Simulation summary

formula & symmetry & case & experiment & method & remark & result \\
\hline
Cu2SiSe4 & I-42m & - & - & HSE & doubtful: it includes the strain energy of another functional's geometry & formation energy -0.22 eV per atom \\
CoBa2B2O6 & R-3m & - & - & SCAN & doubtful: the average over energy may be far from the value at the Fermi level itself, and can even change the other way & density of states within about 0.4 eV of the Fermi level 0.250 states/eV per atom \\
half-Heusler PbPtZr & - & - & - & AM05 & - & volume 22.2 Å³ per atom \\
Zn2Ag2Sr3P4 & P-3m1 & (10-10)-plane biaxial strain: -2.4% & - & GGA-PBEsol & - & volume 20.9 Å³ per atom \\
Sr2HfZrP4 & Imma & - & - & MACE-MPA-0 (machine-learned potential) & - & shear modulus (Hill average) 48.53 GPa; Young's modulus (Hill average) 120.8 GPa; highest zone-centre vibration of the computed cell 318.1 cm⁻¹; energy relative to the P2/m order with 46% unlike pairs 154.0 meV/atom; Poisson's ratio (Hill average) 0.244; longitudinal speed of sound in a polycrystal 5.286 km/s \\
Au4Sc3 & I4/mmm & - & - & MACE-MPA-0 (machine-learned potential) & - & bulk modulus 94 GPa \\
CoPd5 & P-62m & spins parallel & - & GGA-PBEsol & - & net magnetic moment 0.66 μB per atom \\
Ta3CrW2C3 & P3m1 & on the lattice of Ta3NbW2C3 & - & HSE & - & calculated band gap 0.00 eV \\
CoMoNb2 & P4/mmm & - & - & SCAN+rVV10 & - & formation energy -0.15 eV per atom \\
full-Heusler AlFeCo2 & - & - & saturation moment per atom 1.35 μB (polycrystal, 4.2 K, SQUID magnetometry) & HSE & - & net magnetic moment 1.25 μB per atom \\
Al4InRhSc & P4/mmm & - & - & r²SCAN & - & elastic constant C33 195.3 GPa; elastic constant C44 59.35 GPa; Poisson's ratio (Hill average) 0.247; longitudinal speed of sound in a polycrystal 6.183 km/s; transverse speed of sound in a polycrystal 3.585 km/s; elastic Debye temperature 454.1 K \\
TlKCl4 & I41/a & - & - & evGW+BSE & - & binding energy of the lowest direct exciton 1.644 eV; energy of the lowest bright exciton 4.471 eV; refractive index at 589 nm with excitons 1.686 \\
Al2NiS4 & C2/m & - & - & PET-OMat-S (machine-learned potential) & not the ground state & bulk modulus 79 GPa \\
TiRh3 & Pm-3m & +3.6% shear strain between [110] and [001] & unstrained TiRh3 (Pm-3m): band gap 0 eV (a metal, no gap) & LAK & - & calculated band gap 0.00 eV \\
hexagonal MoTe2 & - & (11-20) in-plane biaxial strain of +1.5%, no out-of-plane cell relaxation & - & LDA & - & hole mass (harmonic mean over directions) 1.524 m_e; energy relative to the unstrained cell 3.366 meV/atom; mean in-plane stress, positive in tension 1.466 GPa \\
H3Se2 & P1 & - & - & HSE06+D3 & - & calculated band gap 3.89 eV \\